Task: estimate the r²SCAN result for a Ga-on-Si substitution (GaSi) (site 1 of 2) in WMoSi2C4 (P3m1) (site fraction 1/8).
Answer: lattice parameter a 3.118 Å, c 11.03 Å, average bond length at the dopant site (4 nearest neighbors) 2.016 Å and relative change in volume per atom 1.043 %

Task: estimate the rev-vdW-DF2 result for SnGeSb4Te8 (P2/m).
Answer: lattice parameter a 7.520 Å, length of lattice vector b 4.326 Å, c 13.95 Å, theoretical density 6.317 g/cm3, mean nearest-neighbour (NN) spacing 3.032 Å and conventional unit cell angle β 100.3 degrees

Q: What does GGA-PBE give for NiCuAl (Imm2)?
A: The lattice parameter a is 2.747 Å, the length of lattice vector b is 3.302 Å, the c is 8.066 Å, the theoretical density is 6.773 g/cm3, the mean nearest-neighbour (NN) spacing is 2.511 Å and the shortest interatomic contact is 2.492 Å.

Q: What does GGA-PBE give for Na2ZnS2 (Ibam)?
A: The lattice parameter a is 6.459 Å, the length of lattice vector b is 11.17 Å and the c is 5.961 Å.

Task: estimate the r²SCAN result for Pb2ZrHfO6 (R3m).
Answer: lattice parameter a 5.867 Å, c 14.57 Å, theoretical density 8.943 g/cm3, mean nearest-neighbour (NN) spacing 2.112 Å and average distance from Pb to its 3 nearest neighbors 2.440 Å

Task: estimate the GGA-PBEsol result for a Sb-on-Hf substitution (SbHf) (site 2 of 4) in Hf6CN5 (P2/m) (8.33% Sb-doped).
Answer: lattice parameter a 5.572 Å, length of lattice vector b 3.218 Å, c 7.865 Å, average bond length at the dopant site (6 nearest neighbors) 2.360 Å and relative change in volume per atom 2.427 %

Task: estimate the r²SCAN result for TiWO5 (Pmn21).
Answer: lattice parameter a 3.775 Å, length of lattice vector b 3.894 Å, c 12.53 Å, theoretical density 5.620 g/cm3, mean nearest-neighbour (NN) spacing 1.795 Å and shortest interatomic contact 1.684 Å

Task: estimate the GGA-PBEsol result for Zr substituting for Hf in HfTiN2 (P4/mmm) (1 in 8).
Answer: lattice parameter a 3.097 Å, c 4.370 Å, average bond length at the dopant site (6 nearest neighbors) 2.211 Å and relative change in volume per atom 0.321 %

Q: What does GGA-PBE give for an isolated sheet of MoTe2?
A: The lattice parameter a is 3.470 Å, the length of lattice vector b is 6.363 Å and the vertical distance between the top and bottom atoms is 4.136 Å.

Task: estimate the GGA-PBE result for Sr substituting for Rb in RbKCl2 (P4/mmm) (25% Sr).
Answer: lattice parameter a 4.034 Å, c 16.04 Å, average bond length at the dopant site (8 nearest neighbors) 3.482 Å and relative change in volume per atom 8.324 %

Q: What does GGA-PBEsol give for Sn substituting for Ga in Y2ScGaN4 (R3m) (1 in 4)?
A: The lattice parameter a is 3.285 Å, the c is 31.84 Å, the average bond length at the dopant site (6 nearest neighbors) is 2.246 Å and the relative change in volume per atom is 1.113 %.

Q: What does GGA-PBE give for Ta3AlC2 (P63/mmc)?
A: The lattice parameter a is 3.101 Å and the c is 19.26 Å.
Measurements on it find a = 3.1, c = 19.2 Å (293 K, diffraction).